Computed values

Within hybrid DFT (HSE06), triclinic Cu₂ZnSiSSe₃ (P1) is found to have a total energy with respect to the Cm configuration with 67% unlike-atom pairs of -8.241 meV/atom.

trigonal CaAt₂ (calcium astatide) (P3̄m1) (+2% equibiaxial strain in (0001)) was studied in DFT-LDA, where its average electron effective mass equals 0.20 m0.

triclinic LuSeO₃F (P1̄) (-0.5% equibiaxial strain in (001)) was studied in DFT (PBEsol), where its calculated minimum direct energy gap equals 4.067 eV.

Within PBEsol+SOC, tetragonal HfCo₄Zn₂Ge (P4/mmm) (keeping the HfRu₄Zn₂Ge lattice) is found to have a D(E) averaged from about 0.2 eV below to about 0.2 eV above EF of 0.636 states/eV per atom, a highest spin magnetic moment among all atomic sites of 0.106 μB and a largest magnitude of the atomic orbital moment μL of 0.004 μB.

trigonal Fe₈PtNi (P3m1) was studied in EAM (force field), where its volume per atom equals 12 Å^3/atom.

tetragonal Sr₂PtAuZn₁₂ (I4/mmm) was studied in DFT (r2SCAN), where its D(E) averaged from about 0.4 eV below to about 0.4 eV above EF equals 0.423 states/eV per atom, its G_VRH equals 10.66 GPa, its VRH Young's modulus equals 30.37 GPa, its elastic stiffness c11 equals 76.11 GPa, its elastic stiffness c12 equals 60.89 GPa and its elastic stiffness c13 equals 60.93 GPa.

Within CHGNet 0.3.0 (machine-learned potential), monoclinic Ca₃WO₆ (tricalcium tungstate) (P2₁/c) is found to have a volume per atom of 13 Å^3/atom. As measured, it has a volume of 12.91 Å³/atom (diffraction).

PtTe2O8 (C2/m) was studied in hybrid DFT (HSE06), where its calculated electronic band gap equals 3.0 eV.

Within BEEF-vdW, rhombohedral HfTi₂Ta₂N₅ (R3̄m) (remark: doubtful) is found to have a D(E) averaged from about 0.2 eV below to about 0.2 eV above EF of 0.391 states/eV per atom.

Within r2SCAN+D3(BJ), orthorhombic acetic acid (C₂H₄O₂) is found to have a volume per atom of 9 Å^3/atom.

Within DFT (r2SCAN), rhombohedral InGa₆P₃As₄ (R3m) (+3% equibiaxial strain in (0001)) is found to have a strain along the (0001) plane normal of -1.247 %.

monoclinic Ge₂SnTe₄ (C2/m) was studied in PET-MAD-S 1.6 (machine-learned potential), where its bulk modulus K equals 31 GPa.